Computed values

HSE run on LiPbLaHf3O9 [P3m1, no. 156] finished: calculated band gap = 5.35 eV
GGA-PBE run on Hf2GeO6 [P-3m1, no. 164], on the lattice of Hf2SnO6 finished: calculated band gap = 1.60 eV
LAK run on PbCd2Te3 [P3m1, no. 156], on the lattice of HgCd2Te3 finished: calculated band gap = 1.06 eV
r²SCAN+rVV10 run on WCl6 [Im-3m, no. 229] finished: calculated band gap = 2.10 eV
HSE run on CsBr [Pm-3m], on the lattice of TlBr finished: calculated band gap = 5.77 eV; vs measured: unstrained CsBr (CsCl type, Pm-3m): band gap = 7.3 eV (mostly low-temperature values)
GGA-PBE run on ordered Zr0.5Ti0.5Se2 [P-4m2, no. 115], on the lattice of ZrSnSe4 finished: calculated band gap = 0.00 eV
r²SCANh run on ideal β-cristobalite GeO2 [Fd-3m, no. 227] finished: calculated band gap = 4.20 eV; vs measured: GeO2 (rutile, P42/mnm): band gap = 4.68 eV (10 K, optical absorption)
HSE06@PBE run on Ta2O5 [I4/mmm, no. 139], at 5 GPa finished: calculated band gap = 3.54 eV; vs measured: Ta2O5 (Amm2) at ambient pressure: band gap = 4.0 eV (powder, diffuse reflectance)
GGA-PBEsol run on Ba2TiVS6 [P-3m1], -2% biaxial strain in the (0001) plane finished: calculated band gap = 0.00 eV
HSE06@PBE run on lonsdaleite Si, -1.2% uniaxial strain along [1-100] finished: calculated band gap = 0.77 eV; vs measured: unstrained Si (4-layer polytype, P63/mmc): band gap = 1.2 eV (optical transmission)
HSE run on ordered Sb2Se0.5Te2.5 [R-3m, no. 166] (remark: doubtful: the step to a band edge, which was taken from another method's bands, may not hold here) finished: calculated band gap = 0.00 eV
PBE+D3(BJ) run on Rb2SrCaBr6 [P21/c], on the lattice of Rb2SrPbBr6 finished: calculated band gap = 4.38 eV
HSE03 run on WSe2, sheet, +0.5% biaxial strain in its plane finished: calculated band gap = 1.77 eV
GGA-PBEsol run on Hf3ReS4Se4 [P3m1, no. 156], at 4 GPa finished: calculated band gap = 0.00 eV
optB88-vdW run on tetragonal TlInSe2 [I4/mcm, no. 140] finished: calculated band gap = 0.69 eV; vs measured: band gap = 1.2 eV (indirect)
HSE06@PBE run on LiBeSb [P63/mmc, no. 194] finished: calculated band gap = 1.51 eV